{"compound": "Zn2SnO4 (zinc tin oxide)", "space_group": "Cmmm, no. 65", "method": "rigid-ion Morse (force field)", "volume [Å³/atom]": 11.6}
{"compound": "CaCuAsF", "space_group": "P4/nmm", "method": "PBEsol", "volume [Å³/atom]": 16.0}
{"compound": "Mn4Cr3Ru intermetallic", "space_group": "Pmmm, no. 47", "method": "PBEsol", "remark": "doubtful", "volume [Å³/atom]": 11.3}
{"compound": "AlGa3P2Sb2", "space_group": "R3m, no. 160", "method": "r2SCAN", "volume [Å³/atom]": 24.6}
{"compound": "LuOBr", "space_group": "R-3m", "method": "r²SCAN+D3(BJ)", "volume [Å³/atom]": 19.7, "observed": "LuOBr (P4/nmm): volume 19.73 Å³/atom (293 K, diffraction)"}
{"compound": "SrCu", "space_group": "C2/m", "method": "PBEsol", "volume [Å³/atom]": 29.7}
{"compound": "Ni2AgSn4 intermetallic", "space_group": "R-3m, no. 166", "method": "PET-OMat-S (machine-learned potential)", "volume [Å³/atom]": 20.5}
{"compound": "Ta2WAl", "space_group": "P4/mmm", "method": "optB88-vdW", "volume [Å³/atom]": 17.0}